When CuMnSeI (I2_12_12_1, no. 24) is calculated with r2SCAN meta-GGA, the cell volume per atom is 26 Å^3/atom.

We ran r2SCAN meta-GGA on Ti2VMnOs4 (P4/mmm, no. 123) and found that its cell volume per atom is 14 Å^3/atom.

We ran r2SCAN meta-GGA on Y2FeC2 (Pnma, no. 62) and found that its cell volume per atom is 15 Å^3/atom.

When Cs8Co2S6Br3 (P1, no. 1) is calculated with r2SCAN+rVV10, the cell volume per atom is 35 Å^3/atom.

We ran r2SCAN meta-GGA on BaSrIn2Sn2 (P6_3/mmc, no. 194) and found that its cell volume per atom is 33 Å^3/atom.

We ran r2SCAN meta-GGA on HfPdGe (P6_3mc, no. 186) and found that its cell volume per atom is 17 Å^3/atom.

When BeP2O6 (P6/mcc, no. 192) is calculated with r2SCAN+rVV10, the cell volume per atom is 18 Å^3/atom. When BeP2O6 (P21/c) is measured, the volume is 11.51 Å³/atom (diffraction).

When LaGa2(BO3)3 (P321, no. 150) is calculated with r2SCAN meta-GGA, the cell volume per atom is 10 Å^3/atom.